{"formula": "GdHBr2", "sg": "P63/mmc", "case": "same cell size and shape as ErHBr2", "xc": "rVV10", "net magnetic moment μ [μB/atom]": 1.8}
{"formula": "MgFe2O3", "sg": "Immm", "xc": "vdW-DF-cx", "net magnetic moment μ [μB/atom]": 1.3}
{"formula": "hexagonal MnCoGe", "case": "+0.8% equibiaxial strain in (10-10)", "xc": "r²SCAN", "net magnetic moment μ [μB/atom]": 1.5, "observed": "unstrained MnCoGe (P63/mmc): net moment = 0.927 μB/atom"}
{"formula": "VRh", "sg": "Pm-3m", "case": "on the lattice of VCo", "xc": "MS-B86bl", "net magnetic moment μ [μB/atom]": 0.8}
{"formula": "Sc2ZrTiAg8", "sg": "I4/mmm", "xc": "rMS-RPBEl", "net magnetic moment μ [μB/atom]": 0.1}
{"formula": "MgMnSn", "sg": "P4/nmm", "xc": "PBEsol+SOC", "net magnetic moment μ [μB/atom]": 1.1}
{"formula": "LaCoNiAs2", "sg": "I-4m2", "case": "under uniaxial strain of -1% in the [001] direction", "xc": "optB86b-vdW", "net magnetic moment μ [μB/atom]": 0.1}
{"formula": "FeC2", "sg": "Pnnm", "case": "on the lattice of FeN2", "xc": "v2-sregTM", "net magnetic moment μ [μB/atom]": 0.3}
{"formula": "Sr2Au2CoO2S2", "sg": "I4/mmm", "xc": "r²SCAN", "net magnetic moment μ [μB/atom]": 0.3}
{"formula": "Co8N", "sg": "Fm-3m", "xc": "HSE", "remark": "doubtful: the cells may be in different spin or electronic states, so their differences needn't come from the stated change", "net magnetic moment μ [μB/atom]": 1.6}
{"formula": "FeCo3B2", "sg": "Fmm2", "xc": "GGA-PBEsol", "net magnetic moment μ [μB/atom]": 0.8}
{"formula": "Ba2VO4", "sg": "I4/mmm", "case": "+3% biaxial strain in the (100) plane", "xc": "HSE03", "net magnetic moment μ [μB/atom]": 0.1}
{"formula": "Cd3MnSe4", "sg": "R3m", "xc": "r²SCAN", "remark": "not the ground state", "net magnetic moment μ [μB/atom]": 0.6}
{"formula": "Gd3GaO6", "sg": "R3", "xc": "HSE", "net magnetic moment μ [μB/atom]": 2.1}
{"formula": "MnVSe4", "sg": "P2/m", "xc": "HSE", "net magnetic moment μ [μB/atom]": 0.7}
{"formula": "half-Heusler ErPdBi", "xc": "HSE03", "net magnetic moment μ [μB/atom]": 1.0}